Computed values

Q: What does r2SCAN+D3(BJ) give for the (11-20) face of AlBAs2 [R3m] (film thickness 9.2 Å)?
A: The surface energy is 0.8 J/m².

Q: What does DFT-r2SCAN give for the (001) face of Au6Sn2Bi [C2/c] (film thickness 7.0 Å)?
A: The surface energy is 0.4 J/m².

Q: What does MS-PBEl give for neutral Sc(Nb) in Ba3ScNb2O9 [P-3m1] (supercell of 45 atoms) (remark: doubtful: the average over energy may be far from the value at the Fermi level itself, and can even change the other way)?
A: The density of states within about 0.4 eV of the Fermi level is 0.152 states/eV per atom.

Task: estimate the HISS+SOC result for the (001) face of CuIn2Sb2 [P2_1/c] (film thickness 8.4 Å) (remark: doubtful).
Answer: density of states within about 0.2 eV of the Fermi level 0.166 states/eV per atom

Q: What does DFT-HSE06 give for the (101) face of Ti2WSi2 [P4/mbm] (film thickness 10.6 Å)?
A: The calculated band gap is 0.0 eV.

Q: What does PET-OMat-S (machine-learned potential) give for a neutral Cl vacancy (site 3 of 3) in TlZnCl3 [Cc] (30-atom cell, from the pure elements)?
A: The formation energy is 3.7 eV.

Q: What does SOGGA give for the (100) face of Ga2AlNP2 [I-4m2] (film thickness 7.3 Å)?
A: The electron affinity is 4.5 eV.

Task: estimate the DFT-PBEsol result for the (11-20) face of MgZn3S3Se [P3m1] (film thickness 3.9 Å).
Answer: electron affinity 3.3 eV

Q: What does DFT-PBEsol give for Bi(Ti) in MoSi2-type Ti2Pd [I4/mmm] (5.56% Bi-doped)?
A: The density of states within about 0.4 eV of the Fermi level is 0.840 states/eV per atom.

Q: What does r2SCAN+D3(BJ)-ATM give for a two-dimensional crystal of Mo2S3Se [Pmc2_1] (2L) (remark: doubtful)?
A: The ionization potential is 5.9 eV.

Task: estimate the DFT (LDA) result for CeMnFeGe2 [I-4m2].
Answer: density of states within about 0.4 eV of the Fermi level 2.135 states/eV per atom, spin polarisation near the Fermi level -29.43 % and largest spin moment on one atom 2.006 μB

Q: What does DSH give for neutral V(Mg) in Mg2STe [I-42d] (supercell of 32 atoms)?
A: The calculated widest gap near the Fermi level is 2.812 eV and the calculated gap between filled and empty levels is 2.812 eV.

Task: estimate the DFT-r2SCAN result for Ir(Si) (site 1 of 2) in keatite (SiO2) [P4_32_12] (1 of 12 replaced) (remark: doubtful: the run may have ended in a false, metastable or unconverged electronic or spin state).
Answer: substitution energy 10.0 eV

Q: What does DFT-r2SCAN give for the (110) surface of Fr2Te3 [Cmc21] (6.9 Å film)?
A: The ionization potential is 4.1 eV.

Task: estimate the DFT-HSE06 result for the (100) surface of FeCuAl [P4/nmm] (7.3 Å film).
Answer: density of states within about 0.2 eV of the Fermi level 0.197 states/eV per atom, spin polarisation near the Fermi level 36.21 % and largest spin moment on one atom 3.094 μB

Task: estimate the DFT-r2SCAN result for YTaO4 [I4_1md].
Answer: volume 13 Å³ per atom
Experiment gives YTaO4 (P2/c) a volume of 12.22 Å³/atom (diffraction).

Q: What does DFT-PBEsol give for Fe3Ni8 [C2/m]?
A: The longitudinal speed of sound in a polycrystal is 6.345 km/s, the transverse speed of sound in a polycrystal is 3.426 km/s and the elastic Debye temperature is 518.0 K.

Task: estimate the MACE-MPA-0 (machine-learned potential) result for YAlO2S [P4mm].
Answer: shear modulus (Hill average) 71.01 GPa, Young's modulus (Hill average) 179.1 GPa, elastic constant C11 249.7 GPa, elastic constant C12 102.5 GPa, elastic constant C13 62.88 GPa and elastic constant C33 190.2 GPa

Task: estimate the r2SCAN+SOC result for Hf(Sc) in ScRhAu2 [P4/mmm] (1 of 8 replaced).
Answer: density of states within about 0.4 eV of the Fermi level 0.219 states/eV per atom

Q: What does DFT-PBEsol give for Au7CdInGa2 [C2]?
A: The density of states within about 0.4 eV of the Fermi level is 0.306 states/eV per atom and the highest zone-centre vibration of the computed cell is 177.6 cm⁻¹.

Task: estimate the SG4 result for neutral V(Pd) (13-fold site) in Pd4Sn [Fdd2] (palladium-rich, 30 atoms/cell) (remark: doubtful: it includes the strain energy of another functional's geometry).
Answer: formation energy 1.3 eV

Task: estimate the DFT-HSE06 result for the (10-10) face of Sc3Ru2PdIn3 [P-62m] (film thickness 19.8 Å).
Answer: density of states within about 0.2 eV of the Fermi level 0.532 states/eV per atom

Q: What does DFT-PBEsol give for a sheet of ZrWMoS6?
A: The electron affinity is 5.9 eV.

Task: estimate the DFT-PBEsol result for Ge(As) in Ag3AsSe4 [P-43m] (1 of 4 replaced).
Answer: substitution energy -0.8 eV

Task: estimate the DFT-r2SCAN result for the (010) surface of NbCoB2 [Pnma] (7.9 Å film).
Answer: surface energy 3.3 J/m²

Q: What does RPA@r2SCAN give for A15 Mo3Si?
A: The formation energy is -0.3 eV per atom.
In experiments on Mo3Si (Pm-3n), the formation enthalpy is -125 kJ/mol (give or take 0.016, at 298 K, by combustion calorimetry).

Q: What does DFT-HSE06 give for the (100) face of Sr2PtZn [P2_1/m] (film thickness 17.3 Å)?
A: The calculated band gap is 0.0 eV.

Q: What does PET-MAD-S 1.6 (machine-learned potential) give for RhPdZnAl [P4mm]?
A: The shear modulus (Hill average) is 71.71 GPa, the Young's modulus (Hill average) is 186.2 GPa, the elastic constant C11 is 222.4 GPa, the elastic constant C12 is 127.8 GPa, the elastic constant C13 is 122.3 GPa and the elastic constant C33 is 199.3 GPa.

Q: What does GAM give for NaAg3ZrS4 [P-43m]?
A: The bulk modulus is 23 GPa.

Q: What does r2SCAN+rVV10 give for Cu substituting for Mg in MgZrRuRh [P4mm] (1 in 8) (remark: doubtful: it includes the strain energy of another functional's geometry)?
A: The substitution energy is 1.2 eV.

Task: estimate the HSE06@PBE result for InGaAl2N4 [I-4].
Answer: calculated widest gap near the Fermi level 3.304 eV and calculated gap between filled and empty levels 3.304 eV

Q: What does DFT-r2SCAN give for IrRuCo2Ni4Al8 [Fmm2] (remark: doubtful)?
A: The largest spin moment on one atom is 0.924 μB.